beta-Zr2O(PO4)2, neutral O vacancy | DFT-r2SCAN | vacancy-induced Δμ_tot: 0.00 Bohr magnetons
Ga1 P1 | DFT-r2SCAN | crystallographic density Dx: 4.12 g/cm³ | formation energy with respect to competing phases: -455 meV/atom | cohesive energy per atom: 3.64 eV atom⁻¹ [experimental value: density 4130 kg/m³, or 4.13 g/cm³ (cubic -43m), cohesive energy 697 kJ/mol (heats of formation)]
V6CoPd (Pm-3), (321) surface | DFT-r2SCAN | vacuum work function: 4.03 eV
AlGeTe (R-3m) | r2SCAN+D4 | shear modulus: 20 GPa | elastic modulus (E): 48 GPa
In3 S3 Se1(100) surface (I-43m, No. 217) | RPBE | adsorption energy of atomic hydrogen at the GGA-RPBE level: 0.53 eV | ΔE_OH* (RPBE): 0.34 eV | energy of adsorption of H minus that of OH using the Hammer–Hansen–Nørskov revised PBE (RPBE) functional: 0.20 eV
InTe (Fm-3m), (100) surface | RPBE (remark: relaxed again to a volume 9% larger than its try's) | ΔE_CO* (RPBE): -0.02 eV | ΔE_COOH* (RPBE): 0.44 eV | DFT-RPBE adsorption energy of CO relative to that of COOH: -0.46 eV
ordered Ga0.5Al0.5P (P-4m2, No. 115) | DFT-r2SCAN | ε∞ (r2SCAN): 8.33
Ca3 Ga3 N5 (P-1, No. 2) | r2SCAN+rVV10 | volume per atom: 13.7 Å³/atom
Ag2 Hg1 Se2 Si1 Te2 (C2, No. 5) | HSE06+D3 | calculated direct gap Eg^dir: 1.07 eV | calculated band gap with SOC: 0.92 eV | crystallographic density Dx: 6.63 g/cm³ | formation energy with respect to competing phases: 75 meV/atom
Ca2 Mg1 O3 (P-3m1, No. 164), substitutional In impurity at the Mg site | r2SCAN, against HSE06's band edges | donor CTL below the CB minimum: 1.26 eV | trap depth of the deepest defect level, relative to the nearest band edge: 1.26 eV
S1 Sc2 Se2 (C2/m, No. 12) | DFT-r2SCAN | calculated energy gap: 1.01 eV
Ba2 O8 Si3 (P21, No. 4) | an estimate of Ce³⁺'s light (PBEsol ΔSCF and a learned potential's force constants) | estimated Ce³⁺ Stokes shift: 0.21 eV | estimated spectral width of each of the two luminescence bands of trivalent cerium at 300 K: 184 meV
Ca3Ag2Cl8 (C2/m) | PBEsol ΔSCF, scaled to measurement | energy of the first 4f→5d absorption band of Ce³⁺: 3.68 eV | Ce³⁺ 5d–4f emission energy: 3.44 eV
B1 Ca3 O3 Sb1 (P63/mmc, No. 194), Cu interstitial | the study of a defect (r2SCAN, against HSE06's band edges) | E_form (mid-gap Fermi level, growth conditions favoring the defect): 2.10 eV | interstitial formation energy at mid-gap (elemental reference): 2.10 eV
pyrite-type SnO2 | DFT-HSE06 | calculated direct gap Eg^dir: 2.79 eV | calculated band gap with SOC: 2.68 eV | crystallographic density Dx: 7.61 g/cm³ | formation energy with respect to competing phases: 115 meV/atom [experimental value: SnO2 (cassiterite, P42/mnm): density 6.9 g/cm³ (average for mineral); SnO2 (phase not stated): band gap 3.5 eV (approximate value, undoped n-type); SnO2 (rutile, P42/mnm): band gap 3.8 eV (powder, UV-vis-NIR diffuse reflectance)]
Cu2HgGeTeSe3 (Cm), (010) surface | DFT-r2SCAN | r2SCAN molecular adsorption energy of H2: -0.08 eV
Al1 H2 Sc2(103) surface (I4/mmm, No. 139) | DFT-r2SCAN | vacuum work function: 3.73 eV
Te2SO7 (Pmn21), scheme: MBD, parts: layers | HSE06+TS (on r2SCAN+rVV10's structures) | interlayer binding energy at the HSE06+TS level: 40.5 meV/Å²
Ti4Fe2As3 (Amm2), interstitial H | DFT-r2SCAN | H binding energy (one added atom): 0.10 eV | relaxation volume of one H interstitial: 1.9 Å^3 | change in total magnetization of the cell upon insertion of one H atom: 0.02 Bohr magnetons | decrease in total magnetic moment on adding one H atom: -0.02 Bohr magnetons
Co4 Fe1 Ga3(110) surface (P4/mmm, No. 123) | PET-MAD, on structures that it relaxed and DFT didn't (remark: on (110), with the saddle 0.37 eV below the gas) | activation energy for dissociative chemisorption of N2(g) (ML potential energies and geometries): 0.00 eV
ZrVO4 (P2/c), (101) surface, against: CdTe | HSE06, as a correction to r2SCAN+rVV10 | ionisation potential at the HSE06 level: 5.56 eV | E_vac − EC (HSE06): 3.21 eV
MoI2 (Cmce) | DFT-HSE06 | calculated energy gap: 2.53 eV
inverse trirutile Cr2TeO6, neutral Cr vacancy, Cr-rich regime | r2SCAN+U | formation enthalpy: 9.23 eV
Ag1 Se3 Sn2 (Immm, No. 71) | r2SCAN+rVV10 | volume per atom: 24.0 Å³/atom
Ag1 Al1 S1 Te1(012) surface (I212121, No. 24) | DFT-r2SCAN | specific surface energy: 0.41 J/m^2
Cu3FeS4 (I-42m) | DFT-HSE06 | crystallographic density Dx: 4.28 g/cm³ | formation energy with respect to competing phases: 86 meV/atom [experimental value: Cu3FeS4 (idaite): density 4.2 g/cm³ (specific gravity)]
Ba6 Bi3 O2 (I4/mmm, No. 139) | r2SCAN+rVV10 | crystallographic density Dx: 6.16 g/cm³ | formation energy with respect to competing phases: 63 meV/atom | cohesive energy per atom: 4.18 eV atom⁻¹ | DOS at the Fermi level: 0.54 per eV per atom
Na2 O7 Ti3(100) surface (P21/m, No. 11) | r2SCAN+rVV10 | depth of the conduction band minimum below the vacuum level in semilocal DFT: 1.83 eV | ionization potential (semilocal DFT): 5.41 eV
Cu1 In1 Mg1 Te3 (Cm, No. 8) | DFT-HSE06 | calculated energy gap: 1.42 eV
Au1 O6 Sm3 (P-1, No. 2) | DFT-r2SCAN | shear modulus: 60 GPa | elastic modulus (E): 157 GPa
Ti8Nb2CrSb5 (I422) | DFT-r2SCAN | K0: 123 GPa
Cu1 Rh2 Zn3(010) surface (Cmmm, No. 65) | DFT-r2SCAN | r2SCAN molecular adsorption energy of CH4: -0.08 eV